rev-vdW-DF2 gives AlBN2 (P-4m2) a computed band gap E_g of 3.11 eV.

hybrid DFT (HSE06) gives Ga2BP3 (P3m1) a computed band gap E_g of 1.63 eV.

DFT-PBEsol predicts that Ti (titanium) (P6/mmm) (uniaxial ε_[1-100] = +1%, ε_⊥ = 0) has a computed band gap E_g of 0.00 eV. Measurements on unstrained Ti (hexagonal) find a band gap of 0 eV (a metal, no gap).

DFT (LDA) predicts that TaW2N3 (P-6m2) has a computed band gap E_g of 0.00 eV.

HSEsol gives TiSiC2 (R3m) a computed band gap E_g of 2.03 eV.

DFT-PBE predicts that cubic potassium hexafluorosilicate (Fm-3m) has a computed band gap E_g of 7.30 eV. When it is measured, the optical gap is 9.6 eV (powder, 7.3 K, exciton peak in synchrotron VUV luminescence excitation spectrum).

revPBE predicts that antifluorite lithium telluride has a computed band gap E_g of 2.65 eV.

PBE0@PBE predicts that ZrPtGe (F-43m) (+2% biaxial strain in the (111) plane) has a computed band gap E_g of 1.79 eV.

r²SCANh predicts that CaZn2N2 (P-3m1) has a computed band gap E_g of 1.93 eV. Measurements on it find a band gap of 1.92 eV (trigonal, isostructural to CaMg2N2, ceramic, 300 K, photoluminescence).

GW (G0W0 from PBE) predicts that antifluorite beryllium carbide (under an applied pressure of 5 GPa) has a computed band gap E_g of 1.98 eV.

HSE06@PBE gives MgBe2N2 (P-3m1) (under an applied pressure of 1.5 GPa) a computed band gap E_g of 5.46 eV.

GW (G0W0 from PBE) predicts that RbH (Fm-3m) (on the lattice of KH) has a computed band gap E_g of 4.93 eV.

DFT-PBE predicts that wurtzite magnesium selenide (P63mc) has a computed band gap E_g of 2.68 eV. Experiment gives MgSe (zincblende, F-43m) a band gap of 4.0 eV.

PBE0@PBE predicts that wurtzite cadmium sulfide (+1.5% biaxial strain parallel to (0001)) has a computed band gap E_g of 2.78 eV. When unstrained CdS (P63mc) is measured, the band gap is 2.42 eV.

HSE06@PBE predicts that ordered In0.25Al0.75Sb (P-43m) has a computed band gap E_g of 1.45 eV.

DFT-PBEsol predicts that Sr2NH (strontium nitride hydride) (R-3m) (uniaxial ε_[11-20] = +2.4%, ε_⊥ = 0) has a computed band gap E_g of 1.76 eV.

DFT (r2SCAN) gives TlCl (thallium chloride) (Fm-3m) a computed band gap E_g of 2.72 eV. When TlCl (Pm-3m) is measured, the band gap is 3.2 eV (single crystal, luminescence excitation spectra).

DFT (LDA) gives HfPtSi (Pnma) a computed band gap E_g of 0.00 eV.

PBE0@PBE predicts that AlB2N3 (I-4m2) (+1.6% biaxial strain parallel to (001)) has a computed band gap E_g of 5.20 eV.

HSE06@PBE gives rock-salt calcium telluride (under an applied pressure of 1.5 GPa) a computed band gap E_g of 2.21 eV. When CaTe (Fm-3m) at ambient pressure is measured, the optical gap is 4.1 eV.

DFT-PBEsol gives L12 TiPd3 (uniaxial strain ∥ [001]: -1.6%) a computed band gap E_g of 0.00 eV.

RPBE+SOC gives rock-salt lead telluride (remark: doubtful: the gap is so narrow that the bands may be crossed or inverted) a computed band gap E_g of 0.05 eV. When PbTe (Fm-3m) is measured, the band gap is 0.31 eV (cubic, 298 K).

HSE06@PBE gives vacancy-ordered double perovskite rubidium hexachloroplatinate (Fm-3m) a computed band gap E_g of 3.21 eV.

DFT (LDA) gives L12 Pt3Sn (Pm-3m) (under an applied pressure of 12 GPa) a computed band gap E_g of 0.00 eV.